Calculated properties

NbPt₂Se₃S₃, 2D form | LDA | electronic density of states at the Fermi level N(EF): 0.361 states/eV per atom
ordered Ti₀.₇₅Zr₀.₂₅Si [Pmmm], (010) biaxial strain, ε = +1.6% | GGA-PBEsol | density of electronic states g(E) within roughly 0.2 eV on either side of the Fermi level: 0.543 states/eV per atom | elastic strain energy: 4.574 meV per atom | average in-plane normal stress (+ tensile, − compressive): 3.020 GPa
Ta3Ga [Pm-3n] | PET-OMat-S (machine-learned potential) | polycrystalline P-wave velocity: 4.028 km s⁻¹ | S-wave velocity of the polycrystalline material: 1.759 km s⁻¹ | θD from the mean sound velocity: 227.5 K
NaTiAs [P4/nmm] | PET-OMat-S (machine-learned potential) | lowest zone-center optical phonon frequency (negative if imaginary): 117.6 1/cm
Co4NiSi10 [R-3m], +2.4% biaxial strain in the (10-10) plane | GFN1-xTB (tight binding) | V/N: 14 Å³/atom
KMgP [P4/nmm] | GW (G₀W₀@PBE) | calculated direct band gap: 2.384 eV
BaPbHfZrO₆ [Pmmm], uniaxial strain ε = -2% along [010] | rSCAN (remark: doubtful) | hole effective mass (harmonic mean over directions): 1.528 m0
Li₂InFeO₄ [I4̄m2] | SevenNet-0 (machine-learned potential) | lowest zone-center optical phonon frequency (negative if imaginary): 100.4 1/cm
wurtzite CdS [P6₃mc] | PBE+D3(BJ) | hole effective mass (harmonic mean over directions): 0.327 m0; vs expt.: hole mass = 0.8 m_e (density-of-states)
HfNb₃N₄ [Pmm2], (010) biaxial strain, ε = -1.5% | GGA-PBEsol | V/N: 10 Å³/atom
AlCu [R3̄m], cell parameters taken from NiCu | PW91 | density of electronic states g(E) within roughly 0.2 eV on either side of the Fermi level: 0.306 states/eV per atom | mean Fermi velocity ⟨vF⟩: 7.245 10⁵ m/s
In₂O₃ [Pbcn], uniaxial strain ε = -3.6% along [001] | GGA-PBEsol | unit-cell parameter a: 8.098 angstrom | b: 5.577 angstrom | unit-cell parameter c: 5.413 angstrom | ρ: 7.543 g/cm3 | mean distance to the closest neighbouring atom: 2.129 angstrom | minimum distance from In to its nearest neighbors: 2.114 angstrom; vs expt.: In2O3 (Pbcn): a = 7.929, b = 5.482, c = 5.59 Å (powder, on the paper's own axes); unstrained In2O3 (bcc, Ia-3): density = 7.18 g/cm³
ordered Sc₀.₅Al₀.₅N [P4/mmm], +1.6% equibiaxial strain in (110), other strain components zero | GGA-PBE (remark: without LO-TO splitting) | top zone-centre optical mode: 580 1/cm
Mg2PCl [R3m] | vdW-DF-cx | V/N: 26 Å³/atom
LiPdAl2 [Fm-3m] | PET-OMat-S (machine-learned potential) | V/N: 14 Å³/atom; vs expt.: volume = 13.81 Å³/atom (diffraction)
In2PSb [P-4m2] | PET-OMAD-S (machine-learned potential) | second-order elastic constant C44: 29.11 GPa | Poisson's ratio νH in the Hill approximation: 0.305 | theoretical Vickers hardness (Hv, empirical model): 3.472 GPa | polycrystalline P-wave velocity: 3.914 km s⁻¹ | S-wave velocity of the polycrystalline material: 2.075 km s⁻¹ | θD from the mean sound velocity: 222.9 K